Computed values

DFT-HSE06 predicts that AlSbO4 (space group Cmmm) has a calculated band gap Eg of 3.82 eV. GW (G₀W₀@r²SCAN) predicts that Rb3OBr (space group Pm-3m) (start: r²SCAN) has a calculated band gap Eg of 2.37 eV. r²SCANh gives La2Pt2I (space group P-6m2) a calculated band gap Eg of 0.00 eV. r²SCAN+rVV10 gives AuVO3 (space group C2/m) a calculated band gap Eg of 0.58 eV. DFT-r2SCAN predicts that MgS2 (space group Pnnm) has a calculated band gap Eg of 2.30 eV. r²SCAN+rVV10 predicts that Pb2GeBr6 (space group P31m) has a calculated band gap Eg of 2.65 eV. DFT-r2SCAN predicts that Ag3Al (space group Fm-3m) has a calculated band gap Eg of 0.00 eV. r²SCAN+rVV10 predicts that Cs2GeCl4 (space group Fmm2) has a calculated band gap Eg of 2.28 eV. DFT-HSE06 gives Ag3AuS2 (space group I4132) a calculated band gap Eg of 1.15 eV. DFT-r2SCAN predicts that Na2Li3Hg2Bi5 (space group I4mm) has a calculated band gap Eg of 0.00 eV. DD-r²SCANH gives KCl3 (space group Pa-3) a calculated band gap Eg of 5.71 eV. r²SCAN+rVV10 gives Li2GeSiO5 (space group P1) a calculated band gap Eg of 4.43 eV. DFT-r2SCAN predicts that Y6RuGa (space group P21/m) has a calculated band gap Eg of 0.00 eV. DFT-HSE06 gives SrB2H6 (space group R3m) a calculated band gap Eg of 5.64 eV. DFT-r2SCAN predicts that TiMoSn (space group Pnma) has a calculated band gap Eg of 0.00 eV. an optimally tuned hybrid with spin-orbit coupling predicts that 4H-PbI2 has a calculated band gap Eg of 2.61 eV. In the lab, PbI2 (P63mc) shows a band gap of 2.44 eV (nanostructure, 27 nm, band-edge photoluminescence peak wavelength).